First-principles data

GGA-PBEsol gives Pt4Ni5 (I4/m) an energy of formation of 0.03 eV per atom.
WC gives Ru₃Ge (Fm3̄m) a net moment of 0.38 μB per atom.
r²SCAN+D3(BJ) predicts that SnSiC₄As₈ (P4̄3m) has a calculated band gap of 0.00 eV.
WC gives hexagonal close-packed Lu (+0.75% uniaxial strain along [11-20]) a density of states within about 0.2 eV of the Fermi level of 1.725 states/eV per atom and a mean Fermi velocity of 2.919 10⁵ m/s.
LDA predicts that LiS (F4̄3m) has a calculated band gap of 0.00 eV.
LDA predicts that Pb₂Ge₃C (Cm) (at 8 GPa) has a density of states within about 0.2 eV of the Fermi level of 0.103 states/eV per atom.
PBEsol+D3(BJ) predicts that PbMg₃SeTe₃ (Pmm2) (remark: doubtful: it includes the strain energy of another functional's geometry) has an energy of formation of -0.60 eV per atom.
MS-PBEl predicts that MnCr₂SiSe₆ (R3) (-1% biaxial strain in the (0001) plane) has a largest spin moment on one atom of 4.346 μB.
Measurements on ZrNCl (R-3m) find a band gap of 3.0 eV. HSE predicts that ZrNCl (P4/nmm) has a calculated band gap of 3.43 eV.
HSE gives Ca₂PtAu (Amm2) a lowest optical phonon at the zone centre (negative if imaginary) of 65.55 cm⁻¹.
DD-r²SCANH predicts that Pb₂ZrO₂Se₂ (I4/mmm) (+3% uniaxial strain along [110]) has a calculated smallest direct gap of 2.524 eV.
MACE-MPA-0 (machine-learned potential) gives BaSrAg₂P₂ (P3̄m1) (remark: without LO-TO splitting) a top optical phonon of 210 cm⁻¹.
MS2 gives LiNbWO6 (P-421m) an onset of strong absorption (10 per μm) of 3.426 eV, a reflectance at 589 nm of 19.61 %, a refractive index at 589 nm of 2.589, an extinction coefficient at 589 nm of 0.000, a refractive index at 193 nm of 1.309 and an extinction coefficient at 193 nm of 1.122.
HSE predicts that InBi (P2/m) (P2/m order with 50% unlike pairs) (remark: doubtful: it includes the strain energy of another functional's geometry) has an energy of formation of 0.04 eV per atom.
GGA-PBEsol predicts that AgIn₂F₇ (R3̄m) (-0.75% uniaxial strain along [0001]) has an energy relative to the unstrained cell of 0.280 meV/atom and a uniaxial stress, positive in tension of -0.831 GPa.
r²SCAN predicts that FeTl₅Cd (Ama2) has a net moment of 0.40 μB per atom.
HSE12 predicts that Cd₄STe₃ (P3m1) has a calculated smallest direct gap of 1.392 eV.
r²SCAN0 gives Sn2WMoS8 (P3m1) (-1.5% uniaxial strain along [1-100], other dimensions held) (remark: doubtful: the step to a band edge, which was taken from another method's bands, may not hold here) a calculated smallest direct gap of 2.304 eV.
r²SCAN gives Ba₂ScBiN₆ (P4/mmm) (+0.8% uniaxial strain along [110]) a volume of 16.2 Å³ per atom.
GGA-PBEsol predicts that HfNbF₆ (P4/mmm) (P4/mmm order with 33% unlike pairs) has a calculated band gap of 0.00 eV.
When unstrained MgSiO3 (enstatite, Pbca) is measured, the band gap is 8.8 eV (300 K, normal-incidence specular reflectance). GGA-PBEsol predicts that MgSiO₃ (P2₁/c) (+1% biaxial strain in the (100) plane) has a calculated smallest direct gap of 4.673 eV.
BEEF-vdW predicts that SrCaMo₂O₈ (I4̄) has a hole mass (harmonic mean over directions) of 2.662 m_e and a median energy of the optical transitions of 7.364 eV.
HSE predicts that Ti₉Zn₃CN₂ (P3̄m1) has an energy of formation of -0.82 eV per atom.
DD-r²SCANH predicts that C3H12AlN (R3m) (+3.6% biaxial strain in the (11-20) plane) has a calculated smallest direct gap of 9.053 eV.